Simulation summary

Nb2Cr2CN in P4mm, +1.5% uniaxial strain along [100]
functional: PBEsol
density of states within about 0.2 eV of the Fermi level: 0.427 states/eV per atom
energy relative to the unstrained cell: 3.271 meV/atom
uniaxial stress, positive in tension: 6.256 GPa

cubic perovskite potassium lead tribromide
functional: r2SCAN
volume: 41.2 Å³ per atom

GdFe12C6 in R-3m
functional: PBE+U
net magnetic moment: 0.36 μB per atom

SnSi5C6 in P3m1, trigonal
functional: PBE
calculated band gap: 0.74 eV

ZrPtSi in F-43m
functional: SevenNet-0 (machine-learned potential)
volume: 19.3 Å³ per atom
expt.: ZrPtSi (Pnma): volume = 16.17 Å³/atom (295 K, diffraction)

InSc2N3 in Immm, orthorhombic
functional: PET-OMat-S (machine-learned potential)
remark: without LO-TO splitting
highest zone-center phonon frequency: 533 cm⁻¹

In2GaSe4, two-dimensional structure, biaxially strained in plane by +1.5%
functional: PBEsol
density of states within about 0.2 eV of the Fermi level: 0.410 states/eV per atom
energy relative to the unstrained cell: 2.537 meV/atom
mean in-plane stress, positive in tension: 1.421 N/m

GaZr in P-6m2, hexagonal
functional: r2SCAN
density of states within about 0.2 eV of the Fermi level: 1.184 states/eV per atom
mean Fermi velocity: 3.425 10⁵ m/s

LaYC2I2 in Cm, monoclinic, under biaxial strain of +2.4% in the (001) plane
functional: PBE+D3(BJ)
lattice constant a: 7.560 Å
lattice constant b: 4.064 Å
lattice constant c: 10.38 Å
density: 5.272 g/cm³
mean distance to the nearest neighbour: 2.311 Å
shortest distance from La to its first shell of neighbours: 2.507 Å

ScFe4Ni5Al2 in P4/mmm, tetragonal
functional: PBE
volume: 12.2 Å³ per atom

In4Se3S in P3m1, trigonal, ordered P3m1 structure with 0% unlike-atom pairs
functional: LDA
remark: doubtful: it includes the strain energy of another functional's geometry
energy relative to the P3m1 order with 17% unlike pairs: -0.360 meV/atom

Sb2STe2 in R3m
functional: LDA
remark: doubtful
mean electron effective mass: 0.13 electron masses